Simulation summary

Na2O2 (space group P-62m); B3LYP; lattice constant a: 6.209 Å; lattice constant c: 4.482 Å [experimental value: a = 6.22, c = 4.47 Å (hexagonal)]
Na2In2SiS6 (space group Cc); LDA; lattice constant a: 11.850 Å; lattice constant b: 7.657 Å; lattice constant c: 12.031 Å; cell angle β: 108.96 degrees
AgAsSe2 (space group R-3m); PBE0; lattice constant a: 3.881 Å; lattice constant c: 19.767 Å [experimental value: a = 3.915, c = 20.376 Å (diffraction)]
NaBa2Cu3S5 (space group C2/m); rev-vdW-DF2; lattice constant a: 16.454 Å; lattice constant b: 5.526 Å; lattice constant c: 10.320 Å; cell angle β: 98.48 degrees
Ba4Cu3Ge20 (space group Pm-3n); vdW-DF-cx; lattice constant a: 10.637 Å [experimental value: a = 10.676 Å (diffraction)]
BiTeCl (space group P63mc); r²SCAN; lattice constant a: 4.286 Å; lattice constant c: 13.046 Å [experimental value: a = 4.245, c = 12.399 Å (hexagonal layered low-pressure phase, single crystal, single-crystal XRD)]
rock-salt RbBr (space group Fm-3m); LAK; lattice constant a: 6.862 Å [experimental value: a = 6.87 Å (NaCl structure)]
C11b Hf2Cu; PBE+D3; lattice constant a: 3.145 Å; lattice constant c: 11.053 Å [experimental value: a = 3.17, c = 11.133 Å (diffraction)]